- Zr4VC3N2 (R-3m): PET-OMat-S (machine-learned potential) formation energy from the elements -1.2 eV per atom
- C18H12N4 (P-1), +3% biaxial strain in the (001) plane: vdW-DF2 (remark: doubtful) directional harmonic mean hole mass ⟨1/mh*⟩⁻¹ 1.207 m_0
- Cr2 Mn1 Se6 Si1 (No. 146): MS-PBEl largest on-site spin moment 4.356 Bohr magnetons
- Zr2VS4Te2 (Cm): r2SCAN+D3(BJ) volume per atom 25 Å³ per atom
- Ti3RuCoCu (I4/mmm), +0.75% biaxial strain in the (001) plane: GGA-PBEsol volume per atom 14 Å³ per atom
- Au1 Pt2 Te6 (No. 162): GGA-PBEsol lowest zone-center optical phonon frequency (negative if imaginary) 56.12 cm^-1
- Hf1 Ni1 Ru1 Ti1 (No. 99): PET-OMat-S (machine-learned potential) volume per atom 15 Å³ per atom
- BiCl3 (bismuth chloride) (No. 59): mBJ theoretical electronic band gap 4.2 eV
- Au2 Nb2 Ta1 (No. 139): r²SCAN volume per atom 18 Å³ per atom
- Mo1 N4 Ru2 Ti1 (No. 164), at 12 GPa: mBEEF density of states within about 0.2 eV of the Fermi energy 0.775 states/eV per atom
- N2 Te1 Zr2 (No. 71): PET-OMAD-S (machine-learned potential) θD from the mean sound velocity 355.9 K
- C16H4Cl4N4 (No. 2), +1% biaxial strain in the (010) plane, other dimensions held: r2SCAN+D3(BJ)-ATM strain energy Es 0.187 meV/atom, mean in-plane normal stress in the tension-positive convention 0.227 GPa
- In3Ga5P5As3 (Pmm2): LDA (remark: doubtful: it includes the strain energy of another functional's geometry) formation energy from the elements -0.3 eV per atom
- Ge1 Ir1 Mn1 Mo1 (No. 216): OFR2 (remark: doubtful) total magnetic moment per atom 0.5 Bohr magnetons per atom
- Hf1 Mn1 O9 Pb3 Ti1 (No. 156): mTASK largest on-site spin moment 3.146 Bohr magnetons
- C10H8As3O6V (C2): r2SCAN+D3(BJ)-ATM (remark: doubtful) directional harmonic mean hole mass ⟨1/mh*⟩⁻¹ 4.254 m_0
- Al2 Ga1 P3 (No. 156), +1.6% uniaxial strain along [0001], other dimensions held: GGA-PBEsol strain energy Es 2.608 meV/atom, applied uniaxial stress (σ > 0 for tension) 2.632 GPa
- Au1 Hf1 Ni2 Zr1 (No. 65), -1% biaxial strain in the (001) plane: PET-OMat-S (machine-learned potential) volume per atom 16 Å³ per atom
- Al4 Ir1 Ni2 Pt1 (No. 107): LDA density of states within about 0.2 eV of the Fermi energy 0.438 states/eV per atom
- Au1 Bi1 Sr1 (No. 194): WC volume per atom 29 Å³ per atom [expt.: volume = 28.80 Å³/atom (diffraction)]
- K2TaAlO6 (Fm-3m): HISS density of states within about 0.2 eV of the Fermi energy 0.436 states/eV per atom
- Cd1 H12 O9 Te1 (No. 146), at 1.5 GPa: HSE theoretical electronic band gap 5.8 eV
- Ba1 Fe1 H1 O2 (No. 123), spins parallel: MS-B86bl density of states within about 0.4 eV of the Fermi energy 0.330 states/eV per atom, spin polarization near EF -36.32 %, largest on-site spin moment 3.029 Bohr magnetons
- Mg1 N4 Zr3 (No. 221): PET-OMat-S (machine-learned potential) formation energy from the elements -1.7 eV per atom